Relaxed structures from a DFT study of InGaZnO4 (R3m) with Sb on 4% of the In sites (4.9×10²⁰ cm⁻³); crystal with Ga and Zn in separate layers, periodic array of neutral dopants, at the undoped r2SCAN lattice

They can include metastable forms, forms that only their symmetry keeps from distorting, and reference structures, such as a clean host or a free molecule. Many lattices were held, and may come from another functional.

A doped cell (25 Ga, 24 In, 100 O, 1 Sb and 25 Zn atoms), relaxed in r2SCAN on the undoped crystal's lattice:
175
Lattice="0 -9.557 -8.5883 8.2766 -4.7785 8.5883 -8.2766 -4.7785 8.5883" pbc="T T T"
Ga -1.658 -10.511 -6.069
Ga 1.655 -10.515 -6.067
O -0.006 -9.562 -6.061
Ga 0 -7.646 -6.063
O -1.688 -10.494 -4.083
O 1.662 -10.517 -4.111
O 0.013 -7.638 -4.115
In -4.978 -12.46 -3.038
In -1.643 -12.46 -3.038
In 1.66 -12.427 -3.038
In 4.966 -12.426 -3.041
In 3.321 -9.557 -3.044
In 0.037 -9.55 -3.038
In -1.63 -6.661 -3.038
In 1.665 -6.685 -3.041
In 0.005 -3.814 -3.044
Sb -3.311 -9.557 -2.916
O 0.001 -11.469 -1.986
O 3.313 -11.47 -1.981
O 1.687 -8.595 -1.981
O 0.021 -5.71 -1.981
O -3.311 -11.63 -1.942
O -1.515 -8.52 -1.942
Zn -3.311 -11.492 0.022
Zn 0.005 -11.471 -0.012
Zn 3.312 -11.469 -0.014
Zn -1.635 -8.589 0.022
Zn 1.659 -8.601 -0.014
Zn 0.003 -5.731 -0.014
O -3.311 -9.557 0.531
O -4.981 -12.434 0.559
O -1.64 -12.434 0.559
O 1.662 -12.428 0.558
O 4.966 -12.425 0.552
O 0.016 -9.565 0.559
O 3.313 -9.562 0.555
O -1.654 -6.672 0.559
O 1.656 -6.69 0.551
O -0.003 -3.818 0.555
Ga -3.311 -15.293 2.52
Ga 0.001 -15.293 2.522
Ga 3.314 -15.289 2.519
O -4.966 -14.34 2.511
O -1.655 -14.34 2.511
O 1.661 -14.34 2.528
O 4.966 -14.336 2.504
Ga -4.97 -12.427 2.525
Ga -1.651 -12.427 2.525
Ga 1.655 -12.424 2.526
Ga 4.966 -12.428 2.519
O -6.622 -11.469 2.509
O -3.311 -11.469 2.484
O 0 -11.469 2.509
O 3.318 -11.471 2.528
O 6.614 -11.471 2.528
Ga -6.626 -9.559 2.525
Ga -3.311 -9.557 2.515
Ga 0.005 -9.559 2.525
Ga 3.313 -9.557 2.522
Ga 6.619 -9.557 2.522
O -4.967 -8.601 2.484
O -1.655 -8.601 2.484
O 1.659 -8.599 2.511
O 4.966 -8.6 2.508
Ga -4.967 -6.685 2.525
Ga -1.655 -6.685 2.525
Ga 1.657 -6.689 2.52
Ga 4.966 -6.689 2.522
O -3.311 -5.734 2.509
O 0.004 -5.732 2.511
O 3.312 -5.734 2.506
Ga -3.311 -3.823 2.526
Ga 0.001 -3.821 2.522
Ga 3.311 -3.823 2.522
O -1.654 -2.86 2.528
O 1.657 -2.868 2.508
O -3.311 -15.295 4.476
O -0.007 -15.295 4.477
O 3.344 -15.272 4.505
O 4.966 -12.462 4.505
O -4.958 -12.421 4.473
O -1.663 -12.421 4.473
O 1.643 -12.417 4.473
O -6.615 -9.552 4.473
O -3.311 -9.557 4.467
O -0.006 -9.552 4.473
O 3.311 -9.549 4.477
O 6.621 -9.549 4.477
O -4.967 -6.698 4.473
O -1.654 -6.698 4.473
O 1.659 -6.688 4.476
O 4.966 -6.688 4.476
O -3.311 -3.838 4.473
O 0.007 -3.827 4.477
O 3.312 -3.824 4.476
In -1.666 -14.335 5.545
In 1.618 -14.328 5.55
In -3.311 -11.466 5.548
In -0.009 -11.463 5.547
In 3.286 -11.44 5.55
In -4.964 -8.603 5.548
In -1.657 -8.603 5.548
In 1.65 -8.592 5.545
In -6.626 -5.743 5.545
In -3.311 -5.745 5.547
In 0.005 -5.743 5.545
In 3.312 -5.733 5.547
In 6.619 -5.733 5.547
In -0.005 -17.206 5.55
In 4.966 -8.595 5.55
O -1.658 -16.248 6.607
O 1.655 -16.247 6.603
O -3.311 -13.378 6.608
O -0.032 -13.374 6.607
O 3.171 -13.299 6.646
O -4.96 -10.51 6.607
O -1.661 -10.51 6.607
O 1.634 -10.488 6.607
O 4.966 -10.512 6.603
O -3.311 -7.652 6.607
O -6.619 -7.647 6.608
O -0.002 -7.647 6.608
O 3.311 -7.643 6.607
O 6.621 -7.643 6.607
O -4.977 -4.809 6.607
O -1.645 -4.809 6.607
O 1.658 -4.78 6.607
O 4.966 -4.779 6.607
Zn -1.657 -16.248 8.574
Zn 1.65 -16.25 8.576
Zn -3.311 -13.381 8.576
Zn -0.004 -13.379 8.575
Zn 3.29 -13.368 8.61
Zn -4.965 -10.512 8.576
Zn -1.656 -10.512 8.576
Zn 1.653 -10.509 8.575
Zn 4.966 -10.507 8.576
Zn -6.622 -7.645 8.576
Zn -3.311 -7.646 8.576
Zn 0.001 -7.645 8.576
Zn 3.311 -7.644 8.574
Zn 6.621 -7.644 8.574
Zn -4.968 -4.782 8.575
Zn -1.654 -4.782 8.575
Zn 1.657 -4.779 8.574
Zn 4.966 -4.779 8.574
O -0.007 -17.207 9.146
O -1.658 -14.341 9.143
O 1.639 -14.344 9.147
O -3.311 -11.469 9.139
O 0 -11.468 9.139
O 3.31 -11.45 9.147
O -4.967 -8.601 9.139
O -1.654 -8.601 9.139
O 1.659 -8.597 9.143
O 4.966 -8.593 9.146
O -6.627 -5.734 9.143
O -3.311 -5.735 9.139
O 0.006 -5.734 9.143
O 3.311 -5.734 9.14
O 6.621 -5.734 9.14
O -0.004 -13.378 11.099
Ga -0.002 -11.468 11.109
O -1.656 -10.512 11.094
O 1.651 -10.51 11.099
Ga -1.656 -8.602 11.11
Ga 1.654 -8.6 11.11
O -3.311 -7.647 11.094
O -0.001 -7.646 11.096
O 3.309 -7.638 11.116
O -0.003 -11.467 13.064
O -1.657 -8.602 13.065
O 1.648 -8.605 13.066
O -0.002 -9.559 15.195
Zn -0.001 -9.558 17.162
